DFT results

When the (111) facet of IrAl3 intermetallic [Pm-3m] (slab thickness = 11.1 Å) is calculated with PBEsol, the workfunction is 4.52 eV.
We ran PBE0@PBE on the (100) surface of Ga3As2P [I-4m2] (10.0 Å film) and found that its calculated band gap is 2.15 eV.
When HfNbTa6Si8 (hafnium niobium tantalum silicide) [Amm2] is calculated with LDA (remark: doubtful: it includes the strain energy of another functional's geometry), the energy of mixing ΔE_mix (reference states: NbTa3Si4 and HfTa3Si4, both in space group Pmm2) is 0.389 meV atom⁻¹.
When ordered Sc0.5Al0.5N (110) [P4/mmm] (slab thickness = 19.3 Å) is calculated with HSE06, the electron affinity (EA) is 2.10 eV.
We ran PBEsol on the neutral Ge vacancy (V_Ge) (site 2 of 2) in Ge2PbC3 [P3m1] (relative to the pure elements, supercell of 24 atoms) and found that its ΔEf is 3.95 eV.
When a P atom occupying a Se lattice site (P_Se) in Tl3AsSe3 [R3m] (site fraction 1/12) is calculated with r2SCAN, the net spin magnetic moment per cell is 1 Bohr magnetons and the largest atomic spin magnetic moment is 0.240 Bohr magnetons.
When MnTi2SnO6 (manganese titanium tin oxide) [R3] is calculated with PBEsol, the largest atomic spin magnetic moment is 4.378 Bohr magnetons.
We ran LDA (VWN) on a nanosheet of r-BN (2-layer slab) and found that its harmonic mean of the directional hole effective masses is 1.281 m0.
We ran HSE06 on a sheet of rhombohedral graphite (C) [R-3m] (2 layers) (remark: doubtful) and found that its workfunction is 4.33 eV. Experiment gives C (graphene, P63/mmc) a work function of 4.31 eV (monolayer, film, 300 K, scanning Kelvin probe microscopy with gold-calibrated tip).
We ran optB88-vdW on a neutral W vacancy in WP [P-6m2] (36-atom cell) and found that its density of states N(E) averaged over approximately EF ± 0.4 eV is 0.389 states/eV per atom.
When the (001) surface of orthorhombic BaCl2 [Pnma] (18.7 Å film) is calculated with PBEsol, the electron affinity (EA) is 1.56 eV.
When the neutral Cu vacancy (V_Cu) in CuAl6 intermetallic [C2/m] (supercell of 35 atoms) is calculated with PBEsol, the density of states N(E) averaged over approximately EF ± 0.4 eV is 0.405 states/eV per atom.
We ran HSE06 on rhombohedral Sb2Se3 [R-3m] and found that its calculated Eg^dir is 0.280 eV. As measured, Sb2Se3 (phase not stated) has a smallest direct gap of 1.17 eV (polycrystal, stoichiometric).
When a neutral Mo-on-S antisite (next to 3 Mo) in ZrMoS4 [P-6m2] (24-atom cell) is calculated with PBE (remark: doubtful: the average over energy may be far from the value at the Fermi level itself, and can even change the other way), the density of states N(E) averaged over approximately EF ± 0.4 eV is 0.495 states/eV per atom.
We ran PBE+D3(BJ) on a nanosheet of In2BiSbTe6 [Cm] (1-layer slab) and found that its average nearest-neighbor distance ⟨dNN⟩ is 2.969 Å, its distance between the outermost atomic planes is 7.297 Å, its a-axis lattice constant is 4.271 Å and its b-axis length is 7.331 Å.
When the (10-10) facet of NaLi6Sc intermetallic [R-3m] (slab thickness = 7.2 Å) is calculated with PBEsol, the density of states N(E) averaged over approximately EF ± 0.2 eV is 0.867 states/eV per atom.
When the neutral Se vacancy (V_Se) in ordered MgS0.5Se0.5 [C2/m] (biaxial ε∥ = -2.4% in (11-20) ({110} in cubic indices), 72 atoms/cell) is calculated with RPBE, the calculated maximum gap around the Fermi energy is 1.111 eV and the calculated HOMO-LUMO energy gap ΔEHL is 1.111 eV.
When B1 AgCl (001) (slab thickness = 5.4 Å) is calculated with PBEsol, the surface energy σ is 0.18 J m-2.
When the (100) facet of TiTa intermetallic [Cmmm] (slab thickness = 8.1 Å) is calculated with PBE, the calculated band gap is 0.00 eV.
When a P atom occupying an O lattice site (P_O) in B1 CdO (site fraction 1/16) is calculated with HSEsol, the calculated maximum gap around the Fermi energy is 0.292 eV and the calculated HOMO-LUMO energy gap ΔEHL is 0.000 eV. When undoped CdO (Fm-3m) is measured, the band gap is 0.8 eV.
We ran r2SCAN+rVV10 on a Cl atom occupying an O lattice site (Cl_O) (site 3 of 3) in Ca3WO6 (calcium tungsten oxide) [P21/c] (with 4.17% chlorine) and found that its calculated maximum gap around the Fermi energy is 3.217 eV and its calculated HOMO-LUMO energy gap ΔEHL is 0.192 eV. As measured, undoped Ca3WO6 (P21/c) has a band gap of 3.6 eV (powder, diffuse reflectance).
We ran PBEsol on F substituting for O in RhO2 [P42/mnm] (6.25% F) (remark: doubtful: the average over energy may be far from the value at the Fermi level itself, and can even change the other way) and found that its density of states N(E) averaged over approximately EF ± 0.4 eV is 0.554 states/eV per atom.
When a thin (001)-oriented layer of Sr2VO4 (strontium vanadium oxide) (about 13 Å thick, with lead in place of the outermost strontium) is calculated with LDA, the workfunction is 3.06 eV.
When the neutral Zr vacancy (V_Zr) in TiP-type ZrAs (32-atom supercell, As-rich conditions) is calculated with LDA (remark: doubtful: it includes the strain energy of another functional's geometry), the ΔEf is 1.08 eV.